First-principles data

When FrFeF6 [R-3] (on the lattice of FrOsF6) is calculated with LDA, the net magnetization is 0.38 μ_B/atom.
When Mn2SnS4 [Cmmm] (+0.75% shear strain between [010] and [100]) is calculated with r²SCAN, the net magnetization is 0.00 μ_B/atom.
We ran mBEEF on rhombohedral Lu3MoO6 [R-3, no. 148] and found that its net magnetization is 0.30 μ_B/atom.
We ran r²SCAN on Na2MnSnSTe3 [Cm] and found that its net magnetization is 0.62 μ_B/atom.
When InGeCrF6 [P3] (+1.5% uniaxial strain along [11-20]) is calculated with r2SCAN+rVV10 (remark: doubtful), the net magnetization is 0.33 μ_B/atom.
We ran PBEsol+SOC on rhombohedral IrCo4 [R-3m, no. 166] and found that its net magnetization is 1.39 μ_B/atom.
We ran r²SCAN on tetragonal FePd (iron palladium) [I41/amd, no. 141] ((001) biaxial strain, ε = -0.5%) and found that its net magnetization is 1.76 μ_B/atom. Experimentally, unstrained FePd (alloy, Fm-3m) has a saturation moment per atom of 1.685 μB (magnetic induction).
We ran AM05 on Mn4Al3Ge [P4/mmm] and found that its net magnetization is 0.78 μ_B/atom.
When tetragonal FeMn4 [I4/m, no. 87] is calculated with MS-B86bl, the net magnetization is 0.00 μ_B/atom.
When tetragonal Fr2MnI4Cl2 [I4/mmm, no. 139] is calculated with HISS, the net magnetization is 0.33 μ_B/atom.
We ran TASK on rhombohedral LiRuF6 [R-3, no. 148] and found that its net magnetization is 0.38 μ_B/atom.
When quaternary Heusler CrFeCoGe is calculated with HISS, the net magnetization is 1.68 μ_B/atom. Experimentally, it has a saturation moment per atom of 0.75 μB (polycrystal, 5 K, M(H) in a PPMS).